Computed values

DFT-PBE gives NaLi3Br4 (space group #221) a calculated energy gap of 4.6 eV.

GW (G0W0@PBE) predicts that SiC (carborundum) (space group #156) (+1.5% biaxial strain in the (0001) plane) has a calculated energy gap of 1.5 eV. In the lab, unstrained SiC (6H, P63mc) shows a band gap of 3.0 eV (UV-Vis-NIR transmission).

HSE03 predicts that zinc-blende gallium monoarsenide (+2.4% biaxial strain in the (001) plane) has a calculated energy gap of 0.8 eV. When unstrained GaAs (sphalerite, F-43m) is measured, the band gap is 1.42 eV (298 K).

HSE06@PBE predicts that InGaN2 (space group #160) (+1.5% uniaxial strain along [0001]) has a calculated energy gap of 1.1 eV. Experimentally, In0.5Ga0.5N (alloy, wurtzite, P63mc) has a band gap of 1.75 eV (film, 295 K, optical absorption).

WC gives WMoGe4 (space group #123) a calculated energy gap of 0.0 eV.

MS2 predicts that zinc-blende SiGe has a calculated energy gap of 1.0 eV. Measurements on Si0.5Ge0.5 (alloy, amorphous) find an optical gap of 1.43 eV (film, hydrogenated a-Si,Ge:H, about 50 at.% Ge, magnetron sputtered, Tauc plot).

GW (G0W0@PBE) predicts that SnSi5 (space group #119) (+1.5% biaxial strain in the (001) plane) has a calculated energy gap of 0.7 eV.

DFT-r2SCAN gives SiSn (space group P-6m2) a calculated energy gap of 0.4 eV.

HSE06@PBE gives α-quartz silicon(IV) oxide (space group #152) (at 2 GPa) a calculated energy gap of 7.8 eV. Experimentally, SiO2 (quartz, P3121) at ambient pressure has a band gap of 9.0 eV (approximate).

DFT-PBE predicts that RuAgRh2 (space group #156) has a calculated energy gap of 0.0 eV.

HSE06@PBE gives GaAlO3 (space group #160) a calculated energy gap of 3.6 eV. Measurements on GaAlO3 (alloy, R-3c) find a band gap of 6.45 eV (film, XPS energy-loss onset).

HSEsol gives SrCaTe2 (space group #123) a calculated energy gap of 2.2 eV.

DFT-PBE gives ScAlN2 (space group #156) a calculated energy gap of 3.1 eV.

DFT-PBEsol gives MgSnP (space group P4/nmm) a calculated energy gap of 0.0 eV.

DFT-PBE gives B4P3N (space group P-43m) a calculated energy gap of 0.6 eV.

GLLB-SC predicts that MgCdS2 (space group P3m1) has a calculated energy gap of 3.7 eV.

r²SCAN+D3(BJ) predicts that Zr3CN2 (space group #164) has a calculated energy gap of 0.0 eV.

DFT-PBE predicts that KTaSe3 (space group #221) has a calculated energy gap of 0.0 eV.

PBE0 predicts that AlBNAs (space group #160) (+2.4% biaxial strain in the (10-10) plane) has a calculated energy gap of 1.5 eV.

HSE06@PBE predicts that rock-salt sodium bromide (-1% uniaxial strain along [001]) has a calculated energy gap of 5.3 eV. Experimentally, unstrained NaBr (Fm-3m) has a band gap of 7.1 eV.

HSE06@PBE predicts that MgZnO2 (space group #187) has a calculated energy gap of 3.0 eV. Experimentally, MgZnO2 (alloy, P63mc) has a band gap of 4.5 eV (film).

HSE06@PBE predicts that zinc-blende boron nitride (-2% biaxial strain in the (111) plane) has a calculated energy gap of 5.8 eV. Experimentally, unstrained BN (zincblende, F-43m) has a band gap of 6.4 eV (300 K, indirect).

DFT (LDA) gives beta-BaCu2S2 a calculated energy gap of 0.3 eV. When BaCu2S2 (α, Pnma) is measured, the band gap is 2.3 eV.

r²SCAN+SOC predicts that Ti3Al (trititanium aluminide) (space group #194) (on the lattice of Ti3Sn) has a calculated energy gap of 0.0 eV. In the lab, unstrained Ti3Al (P63/mmc) shows a band gap of 0 eV (metallic, no gap).

HSE06@PBE gives NaCl-type calcium monoselenide a calculated energy gap of 3.1 eV. When it is measured, the band gap is 3.85 eV.

DFT-PBEsol gives AlBP2 (space group #115) a calculated energy gap of 0.5 eV.

DFT-PBEsol predicts that NbWGe4 (space group #123) (on the lattice of VWGe4) has a calculated energy gap of 0.0 eV.

PBE+D2 gives ZrNCl (zirconium chloronitride) (space group #166) (at 3 GPa) a calculated energy gap of 1.7 eV. In experiments on ZrNCl (R-3m) at ambient pressure, the band gap is 3.0 eV.

DFT (LDA) predicts that SrGaSnH (space group #156) (+4.5% uniaxial strain along [0001]) has a calculated energy gap of 0.3 eV.

PBE0 predicts that AlBPSb (space group #156) has a calculated energy gap of 2.0 eV.

PBEsol0 gives B2PSb (space group P-4m2) (at 8 GPa) a calculated energy gap of 1.9 eV.

DFT-PBE gives alpha-quartz beryllium difluoride (space group #152) a calculated energy gap of 8.2 eV.